Compound, Symmetry, observed, Theory, Result
triclinic FrSbBrF3, P-1, -, hybrid DFT (HSE06), theoretical minimum direct band gap 4.98 eV; theoretical band gap including spin-orbit coupling 4.77 eV; theoretical minimum direct band gap with spin-orbit coupling 4.89 eV
trigonal AgIrAsO6, P-31c, -, hybrid DFT (HSE06), theoretical minimum direct band gap 0.26 eV
monoclinic Ag2In2GeSe6, Cc, "band gap 1.55 eV (300 K, optical absorption edge), optical gap 1.59 eV (single crystal, 200 K)", hybrid DFT (HSE06), theoretical minimum direct band gap 1.35 eV; theoretical band gap including spin-orbit coupling 1.34 eV
KVO2F2, P21/m, -, DFT (r2SCAN), theoretical minimum direct band gap 2.76 eV
triclinic C12H12Br2Cl2CuN2, P-1, -, r2SCAN+rVV10, theoretical minimum direct band gap 1.88 eV
monoclinic C5H5ClNO4Re, P21/c, -, r2SCAN+rVV10, theoretical minimum direct band gap 3.81 eV; theoretical band gap including spin-orbit coupling 3.73 eV
Sr2NiTeO6, Fm-3m, "Sr2NiTeO6 (C2/m): optical gap 3.71 eV (from a Tauc plot for direct transitions, at 298 K, by diffuse reflectance, on a powder), band gap 3.71 eV (powder, 298 K, diffuse reflectance)", hybrid DFT (HSE06), theoretical minimum direct band gap 3.59 eV; theoretical band gap including spin-orbit coupling 3.59 eV
monoclinic Sn3GeS6, P21/m, -, hybrid DFT (HSE06), theoretical minimum direct band gap 1.05 eV; theoretical band gap including spin-orbit coupling 1.03 eV; theoretical minimum direct band gap with spin-orbit coupling 1.05 eV
monoclinic RbTlHg2F8, P2/m, -, hybrid DFT (HSE06), theoretical minimum direct band gap 4.12 eV; theoretical band gap including spin-orbit coupling 3.49 eV; theoretical minimum direct band gap with spin-orbit coupling 4.02 eV
tetragonal Tl2RuOF5, I4mm, -, hybrid DFT (HSE06), theoretical minimum direct band gap 2.67 eV
orthorhombic Sn2TeSe, Pmc21, -, hybrid DFT (HSE06), theoretical minimum direct band gap 1.10 eV; theoretical band gap including spin-orbit coupling 0.73 eV; theoretical minimum direct band gap with spin-orbit coupling 0.97 eV
Bi3(Se2O5)(SeO3)3F, P21, -, DFT (r2SCAN), theoretical minimum direct band gap 4.02 eV; theoretical band gap including spin-orbit coupling 3.45 eV
InAsO4, I41/a, -, hybrid DFT (HSE06), theoretical minimum direct band gap 3.45 eV; theoretical band gap including spin-orbit coupling 3.43 eV
wurtz-kesterite Li2ZnSnS4, -, "band gap 2.87 eV (powder, diffuse reflectance)", hybrid DFT (HSE06), theoretical minimum direct band gap 3.37 eV; theoretical band gap including spin-orbit coupling 3.35 eV; theoretical minimum direct band gap with spin-orbit coupling 3.35 eV
monoclinic LuWO4Cl, C2/m, -, hybrid DFT (HSE06), theoretical minimum direct band gap 4.89 eV; theoretical band gap including spin-orbit coupling 4.50 eV; theoretical minimum direct band gap with spin-orbit coupling 4.86 eV
monoclinic Al2Sn2Se5, C2/m, -, hybrid DFT (HSE06), theoretical minimum direct band gap 1.05 eV; theoretical band gap including spin-orbit coupling 0.84 eV; theoretical minimum direct band gap with spin-orbit coupling 1.04 eV